PET-OMat-S (machine-learned potential) gives O<sub>8</sub>Ti<sub>3</sub>Zr (space group P-4m2) (under uniaxial strain of +1.5% in the [110] direction) a volume of 12.5 Å³ per atom.
PET-MAD-S 1.6 (machine-learned potential) gives HfZr4Ti3Si8 (space group Pm) (+0.75% biaxial strain in the (001) plane) a volume of 16.7 Å³ per atom.
GGA-PBEsol predicts that Co<sub>3</sub>Cu (space group P-3m1) (-1.5% (11-20) biaxial strain) has a volume of 10.4 Å³ per atom.
DFT-LDA predicts that monoclinic InSe has a volume of 24.7 Å³ per atom.
rev-vdW-DF2 predicts that MgO<sub>3</sub>Sn (space group R3m) (-1% (0001) biaxial strain) has a volume of 13.8 Å³ per atom.
GGA-PBEsol gives Ga<sub>2</sub>InO<sub>6</sub>Sc (space group P-3m1) (-2% (0001) biaxial strain) a volume of 11.0 Å³ per atom.
GGA-PBE predicts that orthorhombic NiSiTi (-1.5% (100) biaxial strain) has a volume of 13.0 Å³ per atom. Experimentally, unstrained NiSiTi (Pnma) has a volume of 13.19 Å³/atom (diffraction).
SevenNet-l3i5 (machine-learned potential) gives Co3NiSi8 (space group I4/mmm) (+1.5% biaxial strain in the (001) plane) a volume of 13.0 Å³ per atom.
SevenNet-l3i5 (machine-learned potential) gives Hf<sub>2</sub>O<sub>8</sub>TiZr (space group Pmm2) a volume of 11.1 Å³ per atom.
GGA-PBEsol predicts that C<sub>5</sub>Ta<sub>2</sub>TiW<sub>2</sub> (space group Imm2) has a volume of 10.5 Å³ per atom.
PET-OMat-S (machine-learned potential) predicts that BiRuTi2O6 (space group R3) (at 5 GPa) has a volume of 11.4 Å³ per atom.
PET-MAD-S 1.6 (machine-learned potential) gives spinel CdIn<sub>2</sub>O<sub>4</sub> a volume of 13.9 Å³ per atom. Experiment gives it a volume of 13.75 Å³/atom (diffraction).
WC predicts that A15 Nb3Pt (space group Pm-3n) has a volume of 17.0 Å³ per atom. In experiments on it, the volume is 16.96 Å³/atom (diffraction).
PET-OMat-S (machine-learned potential) gives Ge<sub>3</sub>Pd<sub>6</sub>Si<sub>3</sub>Zr (space group P-6m2) a volume of 16.2 Å³ per atom.
r²SCAN gives rock-salt AsIn (space group Fm-3m) a volume of 22.9 Å³ per atom. In the lab, AsIn (F-43m) shows a volume of 27.79 Å³/atom (diffraction).
GGA-PBEsol predicts that Ir<sub>3</sub>LaSi<sub>2</sub> (space group P6/mmm) has a volume of 16.5 Å³ per atom.
GGA-PBE gives Ni<sub>5</sub>Pd<sub>2</sub> (space group Immm) a volume of 12.3 Å³ per atom.
PET-OMat-S (machine-learned potential) predicts that Cl<sub>6</sub>LaPr (space group P-6) has a volume of 27.0 Å³ per atom.
r²SCAN predicts that B<sub>4</sub>N<sub>3</sub>P (space group Cm) (+0.75% (001) biaxial strain) has a volume of 7.4 Å³ per atom.
GGA-PBE gives AuInAl (space group F-43m) a volume of 21.6 Å³ per atom.
r²SCAN gives GeO<sub>8</sub>Si<sub>2</sub>Sn (space group P1) (+1.5% (001) biaxial strain) a volume of 17.1 Å³ per atom.
GGA-PBEsol predicts that delta-CMo has a volume of 10.1 Å³ per atom.
GGA-PBE gives PdSi<sub>6</sub>Sr<sub>2</sub>Zn (space group Cm) (at 15 GPa) a volume of 16.6 Å³ per atom.
GGA-PBE predicts that Ge<sub>7</sub>Si (space group P-43m) (-1.5% (001) biaxial strain) has a volume of 22.9 Å³ per atom.